Computed values

CsCl-type MgY, relaxed from Pmma; RPBE; density of states within about 0.4 eV of the Fermi level 1.067 states/eV per atom; shear modulus (Hill average) 23.13 GPa; Young's modulus (Hill average) 58.06 GPa; energy relative to the CsCl type structure 0.31 meV/atom; Poisson's ratio (Hill average) 0.255; longitudinal speed of sound in a polycrystal 4.619 km/s; vs experimental value: shear modulus = 26.8 GPa (Voigt average from measured stiffnesses)
CuFPSn in P4/mmm; PET-MAD-S 1.6 (machine-learned potential); formation energy -0.73 eV per atom
ZrTiS4 in P-3m1, +5.4% shear strain between [0001] and [1-100]; HSE06 (remark: doubtful: the step to a band edge, which was taken from another method's bands, may not hold here); calculated smallest direct gap 1.023 eV
Br₇In₄ in R3̄m; r2SCAN; lattice constant a 7.656 Å; lattice constant c 47.07 Å; density 4.248 g/cm³; mean distance to the nearest neighbour 2.741 Å; vs experimental value: a = 7.577, c = 46.577 Å (diffraction)
Ta2Nb2CN3 in I4/mmm; PBEsol; formation energy -1.04 eV per atom
O₄Pb₃Sn in I4mm, biaxial ε∥ = +2.4%, (001) plane; GW (G₀W₀@PBE); calculated smallest direct gap 1.950 eV
CrF₄Na₂O in Cmcm; PBE+U; largest spin moment on one atom 2.440 μB
MnNPSn in P3m1; PBEsol; formation energy 0.04 eV per atom
CoFe₃Ni in Fmm2; PBEsol; formation energy 0.02 eV per atom
N₂TiW₃ in Imm2; AM05; density of states within about 0.2 eV of the Fermi level 0.358 states/eV per atom
4H-silicon carbide, ε_[11̄00] = +1.6%, uniaxial; PBEsol; lowest optical phonon at the zone centre (negative if imaginary) 187.0 cm⁻¹; mean electronic relative permittivity 7.227; vs experimental value: unstrained SiC (4-layer polytype, P63mc): electronic permittivity = 6.78 (along c, fit to measured refractive indices)
SrFeInF7 in C2/c; PBE+U; largest spin moment on one atom 3.770 μB